Simulation summary

Task: estimate the r2SCAN+rVV10 result for Mg₂SnSe₄ (No. 10).
Answer: volume 23.2 Å³ per atom

Q: What does HSE06 give for Bi₁₂MnGa₁₁O₄₈ (No. 65)?
A: The volume is 11.7 Å³ per atom.

Task: estimate the r2SCAN result for Li₂MgAl₂₀ (No. 65).
Answer: magnetic moment 0.00 μB per atom

Q: What does r2SCAN give for Re₇CN₂ (No. 187)?
A: The formation energy is -0.09 eV per atom.

Task: estimate the r2SCAN+rVV10 result for Nb₃AsS₃ (No. 176).
Answer: density 5.32 g/cm³, energy above competing phases 73 meV/atom, cohesive energy 5.79 eV/atom and states at Fermi level 0.31 per eV per atom

Task: estimate the r2SCAN0 result for Lu₅MgSc₅SiO₁₈ (No. 8).
Answer: density 6.49 g/cm³ and energy above competing phases 125 meV/atom

Task: estimate the r2SCAN result for Ta₂MoC₃ (No. 12).
Answer: volume 10.9 Å³ per atom

Task: estimate the HSE06 result for Cu₁₂CdZn₅Ge₅PoSe₂₄ (No. 5).
Answer: density 5.57 g/cm³ and energy above competing phases 16 meV/atom

Q: What does r2SCAN give for the (021) surface of IrPd8Au3Sn12 (P2/m)?
A: The surface energy is 0.96 J/m².

Task: estimate the r2SCAN result for Na₂AgAl₁₃Te₂₀ (No. 1).
Answer: formation energy -0.60 eV per atom

Task: estimate the r2SCAN result for Ti₉Si₁₂Se₂S (No. 22).
Answer: magnetic moment 0.00 μB per atom

Task: estimate the r2SCAN result for beta-Li3TaO4 (C2/c).
Answer: volume 9.3 Å³ per atom
In experiments on it, the volume is 9.43 Å³/atom (293 K, diffraction).

Q: What does r2SCAN give for Tl₂Ce₂O₇ (No. 227)?
A: The density is 8.14 g/cm³ and the cohesive energy is 4.93 eV/atom.

Q: What does r2SCAN+rVV10 give for Sc₄PbBi₃ (No. 221)?
A: The bulk modulus is 65 GPa.

Task: estimate the r2SCAN result for Er5Rh2B8 (P-3m1) (element: Rh).
Answer: surface energy of the lowest termination of the easiest face 1.10 J/m², work function of the lowest termination of the easiest face 4.50 eV and share of Rh in the easiest face as seen from above 88 %

Q: What does r2SCAN+rVV10 give for a (101̄4)-oriented surface of KYTe₂ (No. 166)?
A: The surface energy is 0.41 J/m².